First-principles data

At the revTPSS level, FeGa$_{3}$ (space group P4$_{2}$/mnm, no. 136) shows a volume of 15.3 Å³ per atom. Experiment gives it a volume of 16.12 Å³/atom (diffraction).
At the GGA-PBE level, β-Ti$_{3}$Au shows an E$_{f}$ of -0.37 eV/atom.